Computed values

Na3Ba3As2Bi in P-62m
functional: HSE06
calculated lowest direct band-gap energy E_dir: 1.258 eV

Mg7ReC12 in Cm, far pair
functional: r2SCAN+D3(BJ)
remark: doubtful: the moment doesn't fit the electron count, so bands are partly filled on this k-mesh
total spin moment per cell: 1.333 μB
maximum local spin moment: 0.427 μB

YbNi2Si2 in I4/mmm
functional: PBEsol
atomic volume: 14.4 Å³/atom

BaCoSO in P21/m, chlorine substitutional on sulfur (ClS), 1 in 8
functional: BEEF-vdW
calculated width of the largest electronic gap close to EF: 0.256 eV
calculated occupied-unoccupied gap: 0.256 eV
experiment: undoped BaCoSO (Cmcm): band gap = 1.3 eV (single crystal, 295 K, optical conductivity from reflectance)

ScFe2GeC in Cmcm
functional: r2SCAN
formation enthalpy: -0.28 eV per atom

Mg5LaY2 in Fmmm
functional: OFR2
DOS near EF (about ±0.4 eV): 0.770 states/eV per atom

MnFeNi6 in P4/mmm
functional: PBEsol
lattice parameter a: 3.497 Å
cell parameter along the c axis: 14.02 Å

Ag2AlGaTe4 in I-4
functional: PBEsol
remark: doubtful
total (electronic + ionic) dielectric constant: 12.8

RuPt2NiAl4 in I4/mmm, cobalt substitutional on nickel (CoNi), 1 in 4
functional: HSE06
substitution energy: 0.67 eV

VRh in Cmmm, (100) facet, 14.4 Å film
functional: HISS
DOS near EF (about ±0.2 eV): 0.442 states/eV per atom

Ge11Si5 in P3m1, neutral missing germanium atom (VGe) (site 7 of 11), 48-atom cell
functional: r2SCAN
average outward breathing displacement of the defect's nearest neighbours: -0.392 Å
displacement d_max of the most displaced host atom: 0.406 Å

HfZr2TiN2 in Amm2, O substituting for N (next to 2 Hf, 2 Ti and 2 Zr), 1 in 8
functional: MS1
remark: doubtful: it includes the strain energy of another functional's geometry
substitution energy: -1.56 eV

Mg2AuAg in P4/mmm, neutral Mg vacancy, 32-atom cell
functional: r2SCAN
DOS near EF (about ±0.4 eV): 0.272 states/eV per atom

SnPO3F in P21/c, sheet, 2 layers
functional: r2SCAN
electron affinity χ: 2.69 eV

ε-InSe
functional: rev-vdW-DF2
atomic volume: 29.9 Å³/atom

Ca2MgZn3 in P63/mmc, neutral missing calcium atom (VCa), 36-atom cell
functional: HSE06
DOS near EF (about ±0.4 eV): 0.444 states/eV per atom

Zr3SnO8 in P-43m
functional: HSE06
calculated width of the largest electronic gap close to EF: 5.822 eV
calculated occupied-unoccupied gap: 5.822 eV

Hf5Si3 in P-31m, sodium substitutional on hafnium (NaHf) (8-fold site), 1 in 30
functional: PBEsol
DOS near EF (about ±0.4 eV): 0.504 states/eV per atom

CsKNa2Te2 in P-3m1, (10-10) surface, 4.6 Å film
functional: HSE06
electron affinity χ: 1.90 eV

CaMg6Y2 in P6/mmm
functional: MACE-MPA-0 (machine-learned potential)
isotropic shear modulus μ (Hill approximation): 22.32 GPa
Young's modulus E in the Hill approximation: 54.52 GPa
c11: 76.14 GPa
c12: 23.29 GPa
c13: 15.96 GPa
c33: 43.86 GPa

K3Ta2FeO9 in P-3m1, neutral iron-on-tantalum antisite (FeTa), 30-atom cell, from the pure elements
functional: r2SCAN
formation energy E_f: 8.33 eV

ZrMo3S5Te3 in P3m1, arsenic substitutional on sulfur (AsS) (site 4 of 5), 1 in 20
functional: r2SCAN+D3(BJ)
remark: doubtful
total spin moment per cell: 1.935 μB

Sc2Ru3In in Cmmm, (100) facet, 8.8 Å film
functional: r2SCAN
calculated energy band gap: 0.00 eV

La4Pt2Pd2As3P in Imm2
functional: MACE-MPA-0 (machine-learned potential)
formation enthalpy: -1.31 eV per atom

La3Pt3Bi4 in I-43d
functional: rVV10
DOS near EF (about ±0.4 eV): 0.799 states/eV per atom

Rb2SrCdAs2 in P-4m2, gallium substitutional on cadmium (GaCd), 1 in 4
functional: r2SCAN
substitution energy: 0.83 eV

Ti2NSb in P63/mmc
functional: r2SCAN+SOC
remark: doubtful: it includes the strain energy of another functional's geometry
formation enthalpy: -1.16 eV per atom

Cd3Zn3Te4Se2 in Cm
functional: HSE06
volumetric mass density: 5.552 g/cm^3
avg. NN distance rNN: 2.613 Å
lattice parameter a: 19.15 Å
lattice parameter b: 4.382 Å
cell parameter along the c axis: 8.797 Å
conventional unit cell angle β: 103.2 deg

BaIrPtO6 in P312
functional: SevenNet-0 (machine-learned potential)
atomic volume: 15.7 Å³/atom

NbV7Pd in Imm2
functional: PBEsol
atomic volume: 13.6 Å³/atom

Ca2Pd2Ag in Immm, (100) facet, 8.9 Å film
functional: OFR2
remark: doubtful: it includes the strain energy of another functional's geometry
surface energy per unit area: 1.01 J/m^2

Zr2MnRh in P4/mmm, (110) facet, 11.3 Å film
functional: HISS
remark: doubtful: the run may have ended in a false, metastable or unconverged electronic or spin state
DOS near EF (about ±0.2 eV): 0.300 states/eV per atom
electron spin polarization in an energy window around EF: -12.07 %
maximum local spin moment: 4.104 μB